Simulation summary

Within LDA, monoclinic HgPb₃SSe₃ in Pm, monoclinic is found to have an average volume per atom of 32 Å^3/atom.
Li7Nb12O24 in P-1 was studied in r²SCAN, where its density of states N(E) averaged over approximately E_F ± 0.4 eV equals 0.365 states/eV per atom.
CsTl2NbTe4 in I-42m was studied in r²SCAN, where its average volume per atom equals 41 Å^3/atom.
Within r²SCAN, orthorhombic CaP₂SrZn in Cmc2₁, orthorhombic is found to have a lattice parameter a of 4.150 Å, a unit-cell parameter b of 16.20 Å, a c-axis length of 6.959 Å, a theoretical density of 3.622 g cm⁻³ and a mean nearest-neighbour (NN) spacing of 2.669 Å.
Within r²SCAN, alpha2-trititanium aluminide (-2.4% biaxial strain in the (10-10) plane) is found to have an average volume per atom of 16 Å^3/atom. Experiment gives unstrained Ti3Al (P63/mmc) a volume of 16.72 Å³/atom (300 K, diffraction).
Within TASK, GaBAs2 in P-4m2 is found to have a theoretical minimum direct band gap of 1.302 eV.
RbKC2O2 in Cmcm (+3% uniaxial strain along [010], other dimensions held) was studied in GGA-PBEsol, where its conduction-band effective mass equals 0.65 m0.
β-SrSi2 in I41/amd was studied in r²SCAN, where its density of states N(E) averaged over approximately E_F ± 0.2 eV equals 0.272 states/eV per atom.
rhombohedral Co₂O₆ScTa in R3, rhombohedral was studied in PET-OMat-S (machine-learned potential), where its average volume per atom equals 11 Å^3/atom.
trigonal europium(III) oxide in P3̄m1, trigonal (on the lattice of Lu2O3) was studied in GGA-PBEsol, where its theoretical electronic band gap equals 0.0 eV. Experiment gives unstrained Eu2O3 (cubic, Ia-3) a band gap of 4.9 eV (powder, O K-edge XANES and K-alpha XES).
Within GGA-PBEsol, orthorhombic Hf₃InP in Cmcm, orthorhombic (+1.6% uniaxial strain along [010]) is found to have a density of states N(E) averaged over approximately E_F ± 0.2 eV of 0.701 states/eV per atom, an energy difference ΔE with respect to the unstrained lattice of 1.038 meV atom⁻¹ and a stress along the uniaxial loading direction (positive for tension) of 1.159 GPa.
Within HSE, K2AuCuSe2 in C2/m (+0.75% biaxial strain in the (010) plane) is found to have a maximum first-shell bond length around potassium of 3.660 Å and a strain along the (010) plane normal of -0.491 %.